| Formula | Symmetry | System | Method | Remark | Result | lab value |
|---|---|---|---|---|---|---|
| InH$_{2}$F | #123 | - | PBE+D3 | - | DOS near E$_{F}$ (about ±0.2 eV) 0.067 states/eV per atom | - |
| beta-Ag$_{2}$HgI$_{4}$ | - | under biaxial strain of +2.4% in the (001) plane, other dimensions fixed | HSE06@PBE | - | theoretical minimum direct energy gap 2.183 eV | Ag2HgI4 (I-4): band gap = 2.45 eV (nanostructure, diffuse reflectance) |
| BaSnZr2O6 | I-42m | - | DFT (LDA) | doubtful | effective mass of electrons 0.54 m0 | - |
| ordered PbSe$_{0.8}$Te$_{0.2}$ | #12 | under an applied pressure of 0.5 GPa | CHGNet 0.3.0 (machine-learned potential) | - | atomic volume 31 A^3/atom | - |
| Sr$_{2}$SnTiO$_{6}$ | #87 | - | DFT-r2SCAN | - | atomic volume 13 A^3/atom | - |
| CdNiSe$_{2}$ | #160 | under biaxial strain of +1.6% in the (0001) plane, other dimensions fixed | DFT-r2SCAN | - | magnetization M 0.4 Bohr magnetons per atom | - |
| ordered In$_{0.25}$Ga$_{0.25}$Al$_{0.5}$N | #82 | +1.2% strain applied along the [100] axis | DFT (LDA) | - | length of lattice vector c 8.940 Å; ρ 5.305 g cm⁻³; average nearest-neighbor distance 1.920 Å; shortest In–X distance (X in the first shell) 2.116 Å; maximum first-shell bond length around indium 2.116 Å; avg. transverse strain ε$_{T}$ -0.425 % | - |
| CrFeB2 | I41md | +2% uniaxial strain along [110], other dimensions held | DFT-PBE | - | DOS near E$_{F}$ (about ±0.2 eV) 0.561 states/eV per atom; electron spin polarization in an energy window around E$_{F}$ -17.53 %; largest local magnetic moment (spin contribution) 1.596 μ_B; energy difference ΔE with respect to the unstrained lattice 5.467 meV atom⁻¹; σ$_{uniaxial}$ (tensile > 0) 10.47 GPa | - |
| CsLiZnF$_{4}$ | #123 | under an applied pressure of 4 GPa | DFT-r2SCAN | - | reciprocal of the direction-averaged inverse hole effective mass 1.501 m0 | - |
| ordered Zn$_{0.5}$Cd$_{0.5}$Te | #115 | +1.2% biaxial strain parallel to (001) | DFT (LDA) | - | frequency of the lowest Γ-point optical mode (negative values denote imaginary frequencies) 45.56 cm-1 | - |
| Ba$_{4}$AlSn$_{3}$ | #25 | - | DFT-PBE | - | atomic volume 40 A^3/atom | - |
| PbCdS$_{2}$ | #156 | - | DFT-PBEsol | doubtful | reciprocal of the direction-averaged inverse hole effective mass 0.736 m0 | - |
| H$_{2}$ZnO$_{2}$ | - | 2D sheet, in-plane ε$_{xx}$ = ε$_{yy}$ = +2% | DFT-PBEsol | - | frequency of the lowest Γ-point optical mode (negative values denote imaginary frequencies) 222.0 cm-1 | - |
| RuIr$_{2}$ | #38 | with the lattice vectors of RuCo$_{2}$ | DFT (LDA) | - | average nearest-neighbor distance 2.459 Å; Ir-site bond length averaged over the 12 nearest neighbours 2.498 Å | - |
| FeTi$_{2}$S$_{2}$Se$_{2}$ | #12 | - | PET-OMat-S (machine-learned potential) | - | atomic volume 17 A^3/atom | - |
| ordered SnSe$_{0.25}$S$_{1.75}$ | - | 2D sheet | rVV10 | - | theoretical minimum direct energy gap 1.247 eV | - |
| SnTaTe$_{4}$ | #187 | - | revTPSS | doubtful: it includes the strain energy of another functional's geometry | enthalpy of formation -0.2 eV per atom | - |
| Pt$_{3}$Pd$_{4}$NiSi$_{8}$ | #6 | - | DFT (LDA) | - | shortest Ni–X distance (X in the first shell) 2.318 Å; maximum first-shell bond length around nickel 2.471 Å | - |
| wurtzite MgO | P63mc | -0.8% uniaxial strain along [1-100] | rigid-ion Morse (force field) | - | atomic volume 12 A^3/atom | unstrained MgO (Fm-3m): volume = 9.44 Å³/atom (diffraction) |
| Pt$_{3}$Pd$_{5}$ | #35 | +1% biaxial strain parallel to (001) | EAM (force field) | - | atomic volume 15 A^3/atom | - |
| Ta5Ge3 | I4/mcm | - | DFT-PBEsol | - | DOS near E$_{F}$ (about ±0.4 eV) 0.391 states/eV per atom | - |
| LiCaMg$_{2}$ | #123 | - | DFT-PBE | - | atomic volume 26 A^3/atom | - |
| HfCo$_{2}$ | #227 | - | DFT-r2SCAN | - | DOS near E$_{F}$ (about ±0.2 eV) 1.317 states/eV per atom | - |
| RuCoNiSi6 | P3m1 | +1.5% biaxial strain in the (0001) plane | MACE-MPA-0 (machine-learned potential) | - | energy difference ΔE with respect to the unstrained lattice 3.662 meV atom⁻¹; avg. in-plane stress (+ = tension) 2.833 GPa | - |